- GaPN2O (Cm), (010) surface, 13.2 Å film: PBE0@PBE calculated lowest direct band-gap energy E$_{dir}$ 5.377 eV
- orthorhombic Hf$_{3}$TiO$_{8}$ (hafnium titanium oxide) (Immm): HSEsol calculated lowest direct band-gap energy E$_{dir}$ 4.280 eV
- GaAlAsSb (R3m): PBE0@PBE calculated lowest direct band-gap energy E$_{dir}$ 1.827 eV
- orthorhombic SnGeO$_{4}$ (010) (Cmmm), 9.8 Å film: PBEsol calculated lowest direct band-gap energy E$_{dir}$ 1.002 eV
- rhombohedral tungsten disulfide: r2SCAN+rVV10 calculated lowest direct band-gap energy E$_{dir}$ 2.057 eV; vs experiment: smallest direct gap = 2.06 eV (3R, 77 K, A exciton transition energy, exciton binding not added)
- aluminum antimonide (AlSb), slab cut parallel to the (110) plane, about 9 Å thick: PBEsol+D3 calculated lowest direct band-gap energy E$_{dir}$ 1.161 eV
- trigonal In$_{2}$AlAs$_{2}$Sb (11$\bar{2}$0) (P3m1), 6.5 Å film: PBEsol calculated lowest direct band-gap energy E$_{dir}$ 0.393 eV
- gallium phosphide (GaP), slab cut parallel to the (10$\bar{1}$0) plane, about 10 Å thick: rSCAN calculated lowest direct band-gap energy E$_{dir}$ 1.804 eV
- tetragonal Cd$_{2}$SSe (P4/mmm): r2SCAN (remark: doubtful: the gap is so narrow that the bands may be crossed or inverted) calculated lowest direct band-gap energy E$_{dir}$ 1.080 eV
- bridgmanite (MgSiO3) (Pnma), (100) surface, 9.9 Å film: PBE calculated lowest direct band-gap energy E$_{dir}$ 3.600 eV; vs experiment: bulk MgSiO3 (enstatite, Pbca): band gap = 8.8 eV (300 K, normal-incidence specular reflectance)
- monoclinic WMoTe$_{4}$ (tungsten molybdenum telluride) (Cm), 2D sheet, 2 layers: AM05 calculated lowest direct band-gap energy E$_{dir}$ 1.083 eV
- C (Fd-3m), (110) surface, 5.0 Å film, hydrogen-capped: GLLB-SC calculated lowest direct band-gap energy E$_{dir}$ 5.530 eV; vs experiment: bulk C (diamond, Fd-3m): smallest direct gap = 7.3 eV (Γ25'v to Γ15c)
- monoclinic W$_{3}$S$_{5}$Te (Cm), 2D sheet, 1 layer: HSE06@PBE calculated lowest direct band-gap energy E$_{dir}$ 2.356 eV
- HfZrO4 (Pmmn), (100) surface, 7.2 Å film: HSE06@PBE calculated lowest direct band-gap energy E$_{dir}$ 5.529 eV
- orthorhombic Ga$_{2}$PSb (100) (Pmn2$_{1}$), 8.3 Å film: PBEsol calculated lowest direct band-gap energy E$_{dir}$ 1.561 eV
- monoclinic WMoO$_{4}$ (tungsten molybdenum oxide) (Cm), 2D sheet, 1 layer: PBEsol+U calculated lowest direct band-gap energy E$_{dir}$ 1.798 eV
- monoclinic silver tetrachloroaluminate (AgAlCl$_{4}$) (C2/m): HSE06@PBE calculated lowest direct band-gap energy E$_{dir}$ 4.717 eV
- orthorhombic Ga$_{3}$PAs$_{2}$ (Imm2): HSE06@PBE calculated lowest direct band-gap energy E$_{dir}$ 1.719 eV
- monoclinic GeSiO$_{4}$ (001) (P2$_{1}$), 14.1 Å film: HSE06@PBE calculated lowest direct band-gap energy E$_{dir}$ 4.813 eV
- Sn2GeSe6 (R-3): HSE06 calculated lowest direct band-gap energy E$_{dir}$ 1.104 eV
- orthorhombic Ga$_{2}$PAs (100) (Pmn2$_{1}$), 5.9 Å film: revPBE+D3(BJ) calculated lowest direct band-gap energy E$_{dir}$ 1.457 eV; vs experiment: GaP0.5As0.5 (alloy, F-43m): smallest direct gap = 2.04 eV (polycrystal, 1e+17 carriers per cm³, 300 K, electroreflectance)
- zinc blende tin carbide: HSE06@PBE calculated lowest direct band-gap energy E$_{dir}$ 1.468 eV
- hexagonal La2O3 (P-3m1), (0001) surface, 12.1 Å film: HSE06@PBE calculated lowest direct band-gap energy E$_{dir}$ 5.829 eV; vs experiment: La2O3 (C-form, Ia-3): optical gap = 5.6 eV (film, onset of strong absorption, UV absorption edge)
- tetragonal hafnium titanate (HfTiO$_{4}$) (I4$_{1}$md), (110) surface plane, 4.7 Å film: HSE06 calculated lowest direct band-gap energy E$_{dir}$ 5.534 eV
- rhombohedral MgSnAs$_{2}$ (magnesium tin arsenide) (R3m), (11$\bar{2}$0) surface plane, 8.6 Å film: PBEsol calculated lowest direct band-gap energy E$_{dir}$ 0.595 eV
- chalcopyrite zinc tin arsenide (110), 4.1 Å film: r2SCAN calculated lowest direct band-gap energy E$_{dir}$ 1.471 eV; vs experiment: bulk ZnSnAs2 (I-42d): band gap = 0.7 eV (polycrystal, thermal gap from Arrhenius slope of high-temperature conductivity)
- monoclinic Ge$_{2}$STe (Cm): PBEsol calculated lowest direct band-gap energy E$_{dir}$ 0.633 eV
- monoclinic zirconium titanate (ZrTiO$_{4}$) (P2/c), (001) surface plane, 7.6 Å film: HSE06 calculated lowest direct band-gap energy E$_{dir}$ 3.973 eV; vs experiment: bulk ZrTiO4 (alloy, Pbcn): band gap = 3.65 eV (diffuse reflectance at room temperature)
- K2Pb2Si2O7 (P-3): HSE06+D3(BJ) calculated lowest direct band-gap energy E$_{dir}$ 4.422 eV
- monoclinic CdZnTe$_{2}$ (cadmium zinc telluride) (Cm), (010) surface plane, 4.4 Å film: PBEsol calculated lowest direct band-gap energy E$_{dir}$ 2.155 eV
- PbSe, (110) film, about 13 Å thick, with Sn for the outermost Pb: r2SCAN+rVV10 calculated lowest direct band-gap energy E$_{dir}$ 1.038 eV
- α-aluminum oxide (0001) (R$\bar{3}$c), 4.3 Å film: HSE06@PBE calculated lowest direct band-gap energy E$_{dir}$ 5.069 eV; vs experiment: bulk Al2O3 (hR10, R-3c): band gap = 8.7 eV (ceramic, >99% purity)